When Ge6SSeTe4 in P-3m1 is calculated with MACE-MPA-0 (machine-learned potential), the bulk elastic modulus is 53 GPa. When Al₃Ba₂Cd₄Mg in P4̄m2 is calculated with PBEsol, the bulk elastic modulus is 46 GPa. We ran rev-vdW-DF2 on Sn2PtS6 in P-3m1 and found that its bulk elastic modulus is 40 GPa. When Hf5ZrSe3 in R3 (on the lattice of Hf5ZrS3) is calculated with r2SCAN, the bulk elastic modulus is 167 GPa. We ran PET-OMat-S (machine-learned potential) on V4Fe5Ge in P4/mmm and found that its bulk elastic modulus is 186 GPa. When KSe₂Tm in R3̄m is calculated with SevenNet-l3i5 (machine-learned potential), the bulk elastic modulus is 37 GPa. When GaPbPt₁₀ in Pmmm is calculated with PET-MAD-S 1.6 (machine-learned potential), the bulk elastic modulus is 192 GPa. As measured, AgSbTe2 (rocksalt (B1), disordered Ag/Sb, Fm-3m) has a bulk modulus of 45 GPa (powder, 300 K, high-pressure X-ray diffraction). We ran PET-MAD-S 1.6 (machine-learned potential) on silver antimony telluride in Cmmm (on the lattice of AuSbTe2) and found that its bulk elastic modulus is 59 GPa. We ran MACE-MPA-0 (machine-learned potential) on Cd₂HgSe₄Zn in Pm and found that its bulk elastic modulus is 43 GPa. When Al₂SSeTe in Cm is calculated with HSE06, the bulk elastic modulus is 28 GPa. When Ni₅Pt₃ in P4/mmm is calculated with PET-OMat-S (machine-learned potential), the bulk elastic modulus is 210 GPa. We ran PBEsol on NbNi₂ in I4/mmm and found that its bulk elastic modulus is 222 GPa. When Ga4SbSe3 in I4/mmm is calculated with PBEsol, the bulk elastic modulus is 69 GPa. We ran SevenNet-0 (machine-learned potential) on Pd₂PtYb in P4/mmm and found that its bulk elastic modulus is 128 GPa. When Hg₃Lu₂Y in P4/mmm is calculated with SevenNet-l3i5 (machine-learned potential), the bulk elastic modulus is 69 GPa. We ran PET-OMat-S (machine-learned potential) on As₂BaLaPd₂ in P3̄m1 and found that its bulk elastic modulus is 70 GPa. When IrPd₅ in C2/m is calculated with PET-OMat-S (machine-learned potential), the bulk elastic modulus is 173 GPa. When MoPtAu in Cmmm (on the lattice of MoPdPt) is calculated with r2SCAN, the bulk elastic modulus is 305 GPa. When GaPd in Pm3̄m is calculated with LDA, the bulk elastic modulus is 176 GPa. We ran PBEsol on Au₅CdP in P4/mmm and found that its bulk elastic modulus is 138 GPa. We ran PET-OMat-S (machine-learned potential) on Mn₂V₆Zr in C2/m and found that its bulk elastic modulus is 174 GPa. We ran MACE-MPA-0 (machine-learned potential) on Os₂Sc in Fd3̄m (on the lattice of NpOs2) and found that its bulk elastic modulus is 201 GPa. When Co₂Cr₂GaIr₂Si in P4̄m2 is calculated with LDA, the bulk elastic modulus is 265 GPa. When UCd in P4/mmm is calculated with PBEsol, the bulk elastic modulus is 87 GPa.